DFT results

SrCaF4 [P4/mmm]
functional: PET-MAD-S 1.6 (machine-learned potential)
ΔE_f: -4.26 eV/atom

BiSbSe₃, ultrathin sheet, +4.8% biaxial strain in its plane
functional: PBEsol
theoretical smallest direct gap: 0.822 eV

O₅Te₂Zn [Pbcn, No. 60]
functional: r2SCAN
ΔE_f: -1.21 eV/atom

hcp Ru, +2% biaxial strain in the (0001) plane, other dimensions held
functional: GFN1-xTB (tight binding)
remark: without LO-TO splitting
highest-frequency Γ mode without LO–TO splitting: 183 cm-1

GeNiPtSi [Pmc2₁, No. 26]
functional: PBEsol
volume: 14.0 Å^3/atom

titanium nickel silicide (Ti₂NiSi) [I4̄m2, No. 119]
functional: PBEsol
theoretical band gap: 0.00 eV

wurtzite InP [P63mc], +3% uniaxial strain along [0001]
functional: Vashishta (force field)
lowest ω_opt(Γ) (< 0 if imaginary): 75.58 cm-1

N₂STi₂ [Cmc2₁, No. 36]
functional: PBEsol
volume: 17.7 Å^3/atom

Hg₂SeTe₄Zn₃ [Imm2, No. 44], +1.5% biaxial strain in the (001) plane
functional: PET-OMat-S (machine-learned potential)
strain energy per atom: 2.077 meV per atom
mean in-plane stress (negative in compression): 0.710 GPa

cubic GaSb
functional: r2SCAN+D3(BJ)
theoretical band gap: 0.51 eV
measured: band gap = 0.72 eV (sphalerite)

SiS2-type BeI₂
functional: LDA
theoretical band gap: 3.56 eV

ilmenite-type LiNbO₃
functional: LDA
lowest ω_opt(Γ) (< 0 if imaginary): 172.3 cm-1

niobium oxide (Nb₂O₅) [P2/m, No. 10], -1% uniaxial strain along [010]
functional: r2SCAN
reciprocal of the direction-averaged inverse hole effective mass: 1.849 m₀
strain energy per atom: 1.948 meV per atom
σ (uniaxial, tension positive): -4.134 GPa

indium silver oxide (InAgO) [C2/c, No. 15]
functional: PBEsol
ΔE_f: -0.33 eV/atom

NaI [Fm-3m], -4.5% uniaxial strain along [111]
functional: r2SCAN
theoretical smallest direct gap: 4.301 eV
measured: unstrained NaI (rock salt, Fm-3m): band gap = 5.9 eV (mostly low-temperature values)

half-Heusler FeSbTa
functional: r2SCAN
average electron effective mass: 0.35 m₀

vanadium oxide (VO₂) [P4₂/mnm, No. 136], on the lattice of SnO2
functional: LDA
DOS within ~0.2 eV of E_F: 1.061 states/eV per atom
DOS spin polarization near E_F: 99.97 %
C11: 79.31 GPa
C12: -34.91 GPa
C13: 66.42 GPa
C33: 176.0 GPa

CN₃Nb₂Ta₂ [I4/mmm, No. 139]
functional: r2SCAN
volume: 10.8 Å^3/atom

hexagonal O₃W [P6/mmm, No. 191]
functional: GLLB-SC
reciprocal of the direction-averaged inverse hole effective mass: 1.914 m₀

Ge4SSe2Te [Pm], +2% biaxial strain in the (001) plane
functional: rev-vdW-DF2
maximum distance from S to its first-shell neighbors: 2.543 Å
out-of-plane strain ε_⊥ for the (001) orientation: -0.884 %

titanium bismuth ruthenium oxide (TiBiRu₂O₆) [R3, No. 146], +2% biaxial strain in the (11-20) plane
functional: MACE-MPA-0 (machine-learned potential)
strain energy per atom: 2.982 meV per atom
mean in-plane stress (negative in compression): 2.293 GPa

c-HfO₂
functional: GW (G0W0@PBE)
theoretical smallest direct gap: 5.382 eV
measured: HfO2 (monoclinic, P21/c): smallest direct gap = 5.61 eV (powder, 300 K, diffuse reflectance)

AlAs₄B₂Ga [P4̄2m, No. 111]
functional: PBEsol
ΔE_f: 0.00 eV/atom

Fe2CoNi [P4/mmm]
functional: EAM (force field)
remark: doubtful: it relaxed to a cell whose proportions differ from the given one's by over 8%
K_0: 155 GPa